DFT results

crystal, space group, case, theory, remark, result, lab value
Ag16InGa8Al7Te32, I-4, -, DFT-HSE06, -, theoretical bandgap energy 1.56 eV, -
NdMgGa, P-62m, (11-20) surface, DFT-r2SCAN, -, surface energy σ 1.14 J m⁻², -
NdScSi, I4/mmm, -, DFT-PBEsol, 4f levels left out, theoretical bandgap energy 0.00 eV, -
Lu8Y7FeO16(O2)8(20-3) surface, Cm, -, DFT-r2SCAN, -, surface energy σ 1.12 J m⁻², -
Ga2SiTe, I-42d, interstitial F, r2SCAN+rVV10, may include the filling of a band, E_b of one added F atom 2.24 eV, -
Sn3GeO5, P21, -, r2SCANh, -, ΔE_f -1.45 eV per atom, -
Mg3WO6, P2_1/c, -, DFT-HSE06, -, theoretical bandgap energy 4.68 eV, -
Ta5Ru6Rh(123) surface, Immm, -, DFT-r2SCAN, -, WF 4.74 eV, -
knebelite (MnFeSiO4), -, -, "HSE06, on the structure from r2SCAN+U", -, high-frequency dielectric constant 3.30, -
K4HfS4, P4_2/nmc, -, r2SCAN+rVV10, -, ΔE_f -1.60 eV per atom, -
NaGa(SeO4)2, C2/m, -, DFT-HSE06, -, theoretical bandgap energy 4.81 eV, -
calcium zinc oxysulfide, P6_3mc, -, DFT-HSE06, -, ΔE_f -1.98 eV per atom, -
indium trifluoride(110) surface, Cmcm, -, DFT-r2SCAN, -, valence band maximum below the vacuum level 9.91 eV, -
Zr3GeO8, P-43m, neutral O vacancy, DFT-r2SCAN, -, vacancy-induced Δμ_tot 0.00 μB, -
MgCdO2(10-14) surface, R-3m, -, r2SCAN+rVV10, -, surface energy σ 1.04 J m⁻², -
ZnInAsTe, Pmn2_1, -, DFT-r2SCAN, -, theoretical bandgap energy 0.80 eV, -
Ca2Rh3Al, R-3m, -, DFT-r2SCAN, -, ΔE_f -0.65 eV per atom, -
Ag8Cd4HfSi3Te8Se8, C2, -, r2SCAN+rVV10, -, volume 28.4 Å^3/atom, -
Rb2AgNbS4(011) surface, Fddd, -, DFT-r2SCAN, -, surface energy σ 0.14 J m⁻², -
BaCa2(CO3)2F2, Cmcm, -, r2SCAN+rVV10, -, volume 13.0 Å^3/atom, volume = 13.27 Å³/atom (diffraction)
Ti2IrGa3(10-10) surface, P6_3/mmc, -, DFT-r2SCAN, -, WF 3.92 eV, -
La2ZnO4, Pnma, -, r2SCAN+D4, -, volume 17.1 Å^3/atom, -
Ti10Ga3As3, P-62m, He_i center, DFT-r2SCAN, -, E_b of one added He atom -2.01 eV; change in cell volume induced by one extra helium atom 4.8 Å3; change in total cell magnetisation on addition of one helium atom 0.01 μB, -
K3Ca2Cl7, I4/mmm, -, DFT-HSE06, -, theoretical bandgap energy 6.15 eV, -